Simulation summary

Crystal	Symmetry	System	Method	Remark	Result	experiment
VO2	I4/m	-	DFT-PBEsol	-	electronic density of states near the Fermi level (within about 0.4 eV) 0.475 states/eV per atom; largest on-site spin moment 1.167 μ_B	-
tetragonal GaBP2	P-4m2, tetragonal	under biaxial strain of -3% in the (001) plane	DFT-PBEsol	-	average volume per atom 14.8 Å3/atom	-
CsFeTa2O7	Pmc21	-	PBE+U	-	formation enthalpy -2.76 eV atom⁻¹	-
Ti3SnS8	-	atomically thin sheet	DFT-PBE	-	electron work function 6.16 eV	-
cubic CuNb	Pm-3m, cubic	-	RPBE	-	average volume per atom 15.6 Å3/atom	-
rhombohedral HfSiC2	R3m, rhombohedral	-	DFT-PBE	-	computed electronic band gap 1.26 eV	-
orthorhombic CrZn3As2Cl2	Cmm2, orthorhombic	-	PW91	-	magnetic moment 0.50 Bohr magnetons per atom	-
monoclinic LaLuTa2O8	C2, monoclinic	under biaxial strain of -1.2% in the (100) plane	MACE-MPA-0 (machine-learned potential)	-	strain energy per atom 2.978 meV atom⁻¹; average in-plane normal stress (+ tensile, − compressive) -3.153 GPa	-
hexagonal close-packed ruthenium	-	at 7.5 GPa	EAM (force field)	-	average volume per atom 13.4 Å3/atom	Ru (P63/mmc) at ambient pressure: volume 13.55 Å³/atom (diffraction)
orthorhombic W2ReO9	Cmmm, orthorhombic	-	DFT (LDA)	doubtful	electronic density of states near the Fermi level (within about 0.4 eV) 0.140 states/eV per atom	-
hexagonal tantalum nitride	P6_3/mmc, hexagonal	-	AM05	-	average volume per atom 10.4 Å3/atom	volume 9.89 Å³/atom (diffraction)
Sr5Cl2Br8	P4/n	-	PET-OMAD-S (machine-learned potential)	-	average volume per atom 29.8 Å3/atom	-